{"formula": "Ni5Ge4O13", "sg": "C2", "xc": "r2SCAN+U", "mass per unit volume [g/cm3]": 5.26}
{"formula": "In3Sn2Mo2S4", "sg": "R-3m", "xc": "r2SCAN+rVV10", "ΔHf [eV atom⁻¹]": -0.5}
{"formula": "TlF", "sg": "Fm-3m", "xc": "optB86b-vdW", "mass per unit volume [g/cm3]": 8.52, "formation energy ΔEcp relative to the most competing phases [meV/atom]": 34, "experiment": "TlF (orthorhombic, Pbcm): density 8.36 g/cm³"}
{"formula": "Ti6Ru5OsP6(101) surface", "sg": "Amm2", "xc": "r2SCAN+rVV10", "surface energy γ [J/m^2]": 2.0}
{"formula": "Na4Pb2Sb2IBr", "sg": "R3m", "xc": "HSE06+D3", "ΔHf [eV atom⁻¹]": -0.7}
{"formula": "ThIrSb3(102) surface", "sg": "Pbcm", "xc": "r2SCAN meta-GGA", "surface energy γ [J/m^2]": 0.9}
{"formula": "BaSrPdO3", "sg": "Fddd", "xc": "r2SCAN+rVV10", "magnetic moment per atom [μ_B/atom]": 0.0}
{"formula": "BaS3", "sg": "P-42_1m", "xc": "r2SCAN meta-GGA", "ΔHf [eV atom⁻¹]": -1.3}
{"formula": "Ca2GeS4", "sg": "Pnma", "xc": "HSE06 hybrid DFT", "theoretical direct band gap [eV]": 3.73}
{"formula": "Ga2O3", "sg": "C2/c", "xc": "r2SCAN meta-GGA", "average volume per atom [Å^3/atom]": 10, "experiment": "Ga2O3 (C2/m): volume 10.44 Å³/atom (273 K, diffraction)"}
{"formula": "CsKHfO3", "sg": "Pnma", "case": "temperature: 300", "xc": "Boltzmann equation in PET-MAD, on a structure that the potential relaxed and DFT didn't", "mean lattice thermal conductivity κL at 300 K (BTE, machine learning potential) [W/(m·K)]": 1.68, "lattice contribution to the thermal conductivity at 300 K, maximum over all directions (Boltzmann transport, machine-learnt potential) [W/(m·K)]": 2.87, "phonon thermal conductivity κph in the direction where it is lowest, from the Boltzmann equation with an ML potential at 300 K [W/(m·K)]": 1.04, "max-to-min anisotropy ratio of the phonon thermal conductivity at 300 K from BTE calculations with a machine-learned force field": 2.76, "orientation-averaged phonon thermal conductivity at 300 K excluding phonon-isotope scattering (BTE with MLIP force constants) [W/(m·K)]": 1.69, "MLIP-BTE average phonon linewidth normalized by frequency at 300 K [%]": 3.10}
{"formula": "BeSi3B21As3", "sg": "P1", "xc": "r2SCAN+rVV10", "theoretical energy gap [eV]": 1.7}
{"formula": "Si2Te3", "sg": "C2/m", "case": "temperature: 900, bands: hse06, carriers: electrons, doping: 19", "xc": "AMSET without the carriers' screening of phonons (r2SCAN's bands fitted to HSE06's, with spin-orbit coupling)", "electron mobility at 900 K (AMSET) [cm²/(V s)]": 7, "electron drift mobility along the second-best axis at T = 900 K from AMSET [cm²/(V s)]": 9, "relative contribution of polar optical phonons to electron scattering in the pure crystal at 900 K [%]": 78, "polar optical phonon scattering rate of electrons in the pure crystal at 900 K [per ps]": 179.3, "electron drift mobility μ computed using AMSET at a carrier density of 10¹⁹ cm⁻³ and 900 K [cm²/(V s)]": 6, "electron conductivity σn at 900 K (10¹⁹ electrons/cm³, AMSET) [S/cm]": 9}
{"formula": "Cu3GeS4", "sg": "I-42m", "xc": "HSE06 hybrid DFT", "theoretical energy gap [eV]": 0.0}
{"formula": "Sc2VC2N", "sg": "P6_3/mmc", "xc": "r2SCAN meta-GGA", "magnetic moment per atom [μ_B/atom]": 0.0}
{"formula": "Sc3GaZr3O12", "sg": "R3", "xc": "HSE06 hybrid DFT", "theoretical energy gap [eV]": 5.3}
{"formula": "Li2Mg2SiTe", "sg": "R-3m", "xc": "r2SCAN meta-GGA", "bulk modulus B [GPa]": 42}
{"formula": "SbSe2", "sg": "C2/m", "xc": "HSE06 hybrid DFT", "theoretical direct band gap [eV]": 1.29}
{"formula": "Sr4BeSi3B2O14", "sg": "P1", "xc": "r2SCAN meta-GGA", "ε_inf": 2.91, "lowest zone-centre optical mode frequency [cm⁻¹]": 80, "highest optical phonon frequency for q → 0 including the nonanalytic term [cm⁻¹]": 1209}
{"formula": "InBi3", "sg": "P-3m1", "xc": "r2SCAN+rVV10", "mass per unit volume [g/cm3]": 8.86, "formation energy ΔEcp relative to the most competing phases [meV/atom]": 93, "cohesive energy Ec [eV atom⁻¹]": 2.50, "density of states at the Fermi level [per eV per atom]": 0.50}
{"formula": "Y16O21N2", "sg": "P1", "xc": "HSE06 hybrid DFT", "average volume per atom [Å^3/atom]": 15}
{"formula": "CsRbLuGaO4", "sg": "I-4", "xc": "HSE06, on the structure from r2SCANh", "high-frequency dielectric constant (HSE06)": 2.96}
{"formula": "Zn4Ta2O9", "sg": "P-3c1", "xc": "HSE06 hybrid DFT", "average volume per atom [Å^3/atom]": 11}
{"formula": "ScSe2", "sg": "C2/m", "xc": "r2SCAN meta-GGA", "κph,a (300 K, r2SCAN BTE) [W/(m·K)]": 2.80, "b-axis κl at T = 300 K obtained by solving the BTE with the r²SCAN functional [W/(m·K)]": 7.65, "lattice thermal conductivity κL in the c direction at 300 K from the phonon BTE with the r2SCAN functional [W/(m·K)]": 6.70, "thermal-conductivity-weighted median phonon mean free path at 300 K from r2SCAN BTE calculations [nm]": 30.1, "isotope-pure κph at T = 300 K, averaged over directions (BTE, r2SCAN) [W/(m·K)]": 5.86, "relative weight of four-phonon processes in the scattering of heat-conducting phonons at 300 K (r2SCAN Boltzmann transport) [%]": 8.0}
{"formula": "Zr4MoGe3(2-1-12) surface", "sg": "P-31m", "xc": "r2SCAN meta-GGA", "work function [eV]": 3.8}
{"formula": "Th3PoO8", "sg": "R-3m", "xc": "HSE06 hybrid DFT", "ΔHf [eV atom⁻¹]": -3.2}
{"formula": "CaThV2O8", "sg": "I-4", "xc": "r2SCAN+U", "bulk modulus B [GPa]": 129}
{"formula": "Ag2Ru3Te7", "sg": "Pmn2_1", "case": "gap: HSE06, wavelength: 438, period: 120, width: 36, height: 180", "xc": "r2SCAN, with independent particles", "film refractive index at 438 nm": 3.97, "thin-film extinction coefficient (k) at λ = 438 nm": 2.56}
{"formula": "HfWO5", "sg": "P-1", "xc": "r2SCANh", "total (electronic + ionic) dielectric constant": 26}
{"formula": "beta-brass (CuZn)", "sg": "Pm-3m", "xc": "r2SCAN meta-GGA", "r2SCAN full-QHA average linear CTE at 300 K [10⁻⁶/K]": 21.3, "proportion of the positive part of the thermal expansion coefficient α at 300 K cancelled by phonons with Grüneisen parameter γ < 0, from the r2SCAN functional [%]": 0.00}
{"formula": "SrAl2O4", "sg": "C2", "xc": "HSE06 hybrid DFT", "theoretical direct band gap [eV]": 6.05, "experiment": "SrAl2O4 (P21): optical gap 6.5 eV (onset of fundamental absorption in VUV spectra)"}
{"formula": "Hf2VB6", "sg": "P6/mmm", "xc": "r2SCAN+rVV10", "mass per unit volume [g/cm3]": 9.56, "formation energy ΔEcp relative to the most competing phases [meV/atom]": 34, "cohesive energy Ec [eV atom⁻¹]": 7.19, "density of states at the Fermi level [per eV per atom]": 0.25}